DFT results

ordered Ga0.75Al0.25P0.5Sb0.5 (space group No. 160)
functional: DFT (PBEsol)
volume: 24.3 Å³/atom

Ta2WNb (space group F-43m)
functional: DFT (PBEsol)
density of states within about 0.2 eV of the Fermi level: 1.021 states/eV per atom
mean Fermi velocity: 6.335 10⁵ m/s
shear modulus (Hill average): 71.64 GPa
Young's modulus (Hill average): 194.7 GPa
elastic constant C11: 335.8 GPa
elastic constant C12: 177.4 GPa

HfSn2O6 (space group No. 8)
functional: HSE06 hybrid DFT
computed smallest direct gap: 3.948 eV

WPtCu (space group No. 129), -2% biaxial strain in the (110) plane
functional: r²SCAN+D3(BJ)+SOC
volume: 13.7 Å³/atom

ZrCo3B (space group No. 221)
functional: HSE06 hybrid DFT
volume: 11.1 Å³/atom

Lu2SbTe (space group No. 123)
functional: DFT-LDA
remark: without LO-TO splitting
highest zone-center phonon frequency: 166 cm-1

CrS (space group P63/mmc)
functional: HSE06 hybrid DFT
remark: not the ground state
volume: 16.7 Å³/atom
lab value: volume = 14.81 Å³/atom (diffraction)

Hf3PtSe6Te2 (space group No. 10)
functional: r²SCAN+D3(BJ)
remark: without LO-TO splitting
highest zone-center phonon frequency: 225 cm-1

Ti3W2Zn (space group No. 65)
functional: WC
density of states within about 0.2 eV of the Fermi level: 0.985 states/eV per atom

ordered Ba0.5Sr0.5Cl2 (space group No. 166)
functional: rev-vdW-DF2
volume: 31.0 Å³/atom

BaCa2Bi2 (space group No. 164)
functional: r2SCAN meta-GGA
formation energy: -1.14 eV/atom

ordered Ti0.8Zr0.2 (space group No. 87)
functional: HSE06 hybrid DFT
bulk modulus: 110 GPa

CsNaLi2Te2 (space group P4mm)
functional: HSEsol
computed smallest direct gap: 2.595 eV

Ca4AsSbO (space group No. 107)
functional: MACE-MPA-0 (machine-learned potential)
elastic constant C44: 30.25 GPa
Poisson's ratio (Hill average): 0.214
longitudinal speed of sound in a polycrystal: 4.984 km/s
transverse speed of sound in a polycrystal: 3.005 km/s
elastic Debye temperature: 338.5 K

YInO3 (space group No. 62), +1.5% biaxial strain in the (001) plane
functional: CHGNet 0.3.0+D3(BJ) (machine-learned potential)
energy relative to the unstrained cell: 3.444 meV/atom
mean in-plane stress, positive in tension: 2.747 GPa

antiperovskite Sc3InN, -3.6% uniaxial strain along [110]
functional: DFT (PBEsol)
volume: 16.8 Å³/atom
lab value: unstrained Sc3InN (Pm-3m): volume = 17.60 Å³/atom (diffraction)

LaWN3 (space group No. 11)
functional: DFT (PBEsol)
volume: 16.4 Å³/atom

Ti2S (space group No. 164)
functional: optB88-vdW
density of states within about 0.2 eV of the Fermi level: 0.497 states/eV per atom

Mn2IrB2 (space group No. 65)
functional: DFT (PBEsol)
density of states within about 0.2 eV of the Fermi level: 0.732 states/eV per atom
spin polarisation near the Fermi level: 11.69 %
shear modulus (Hill average): 159.2 GPa
Young's modulus (Hill average): 401.2 GPa
largest spin moment on one atom: 1.690 μB
Poisson's ratio (Hill average): 0.260

Ag4CuAu3P4 (space group No. 121)
functional: r2SCAN meta-GGA
computed band gap: 0.00 eV

Cd3Zn3S2Se4 (space group P3m1), +0.8% uniaxial strain along [1-100]
functional: Stillinger-Weber (force field)
volume: 24.3 Å³/atom

Au4Al3 (space group I4/mmm)
functional: DFT (PBEsol)
remark: without LO-TO splitting
highest zone-center phonon frequency: 348 cm-1

MgAl2GeN4 (space group No. 121)
functional: r2SCAN meta-GGA
volume: 11.0 Å³/atom

Y3InS6 (space group No. 146)
functional: r²SCAN+D3(BJ)
computed band gap: 2.31 eV

ordered TiNiCuIn0.5Al0.5 (space group No. 115)
functional: PET-OMat-S (machine-learned potential)
elastic constant C44: 83.31 GPa
Poisson's ratio (Hill average): 0.325
longitudinal speed of sound in a polycrystal: 5.425 km/s
transverse speed of sound in a polycrystal: 2.762 km/s
elastic Debye temperature: 383.1 K

low-cristobalite AlPO4
functional: OFR2
volume: 13.9 Å³/atom
lab value: AlPO4 (P3121): volume = 12.89 Å³/atom (diffraction)

ordered BaScAgS2Te0.5Se0.5 (space group No. 38)
functional: GW (G0W0 from HSE06)
computed band gap: 1.91 eV

LiZrIrGe (space group No. 216)
functional: vdW-DF-cx
lowest optical phonon at the zone centre (negative if imaginary): 154.2 cm⁻¹

Ba4Ge3O10 (space group No. 139)
functional: DFT (PBEsol)
remark: without LO-TO splitting
highest zone-center phonon frequency: 592 cm-1

gamma-InSe (space group No. 160), at 4.5 GPa
functional: r²SCAN+D3(BJ)
volume: 26.4 Å³/atom

Sn2PbSi (space group No. 160), on the lattice of Sn2GeSi
functional: r²SCAN+rVV10
density of states within about 0.2 eV of the Fermi level: 0.176 states/eV per atom

Ni3Ge (space group No. 194), +2.4% uniaxial strain along [1-100]
functional: HSE06 hybrid DFT
density of states within about 0.2 eV of the Fermi level: 0.350 states/eV per atom
energy relative to the unstrained cell: 4.305 meV/atom
uniaxial stress, positive in tension: 5.158 GPa